Q: What does Stillinger-Weber (force field) give for monoclinic ordered HgS0.75Se0.25 (Pm)?
A: The volume is 25.8 Å³ per atom.

Q: What does DFT (PBE) give for rhombohedral NiGa2O4 (R3m) (+2.25% strain applied along the [0001] axis)?
A: The volume is 10.7 Å³ per atom.

Task: estimate the DFT (PBEsol) result for trigonal CrNiTe2 (P-3m1) (-1.5% strain applied along the [11-20] axis).
Answer: volume 18.8 Å³ per atom

Task: estimate the CHGNet 0.3.0 (machine-learned potential) result for rhombohedral CuCrAsI (R3m).
Answer: volume 24.6 Å³ per atom

Task: estimate the revPBE+D3(BJ) result for monoclinic Al6N3PAs2 (Cm) (-3% strain applied along the [001] axis).
Answer: volume 14.6 Å³ per atom

Q: What does DFT (PBE) give for Cs2SrSnCl6 (P4/mmm)?
A: The volume is 36.7 Å³ per atom.

Task: estimate the MACE-MPA-0 (machine-learned potential) result for monoclinic RuCoNi2Ge4 (Pm) (+1.5% isotropic strain within the (001) plane).
Answer: volume 14.3 Å³ per atom

Q: What does DFT (PBE) give for cubic Mn3AlC (Pm-3m)?
A: The volume is 11.0 Å³ per atom.

Task: estimate the r2SCAN meta-GGA result for orthorhombic ordered Ni2Ge0.75Si0.25 (Pmm2) (-0.75% strain applied along the [010] axis).
Answer: volume 11.3 Å³ per atom

Task: estimate the DFT (PBEsol) result for rhombohedral ordered Mg0.5Cd0.5SnO3 (R3).
Answer: volume 12.1 Å³ per atom

Task: estimate the DFT (PBEsol) result for hexagonal Ca3Ag3PAs2 (P-6) (-1.2% isotropic strain within the (0001) plane).
Answer: volume 19.8 Å³ per atom

Task: estimate the r2SCAN meta-GGA result for hexagonal ordered Na0.5Li0.5Te (P63/mmc).
Answer: volume 28.7 Å³ per atom

Task: estimate the DFT (PBEsol) result for trigonal ZrGeSi2O8 (P3m1).
Answer: volume 20.8 Å³ per atom

Task: estimate the rigid-ion Morse (force field) result for trigonal ordered Ge0.5Sn0.5O2 (P321).
Answer: volume 23.1 Å³ per atom

Task: estimate the DFT (PBEsol) result for cubic LiAg2Ge (Fm-3m).
Answer: volume 15.7 Å³ per atom
Experiment gives it a volume of 15.82 Å³/atom (diffraction).

Task: estimate the DFT (PBEsol) result for monoclinic SiC (Cm).
Answer: volume 10.5 Å³ per atom
In the lab, SiC (24-layer polytype, R3m) shows a volume of 10.37 Å³/atom (diffraction).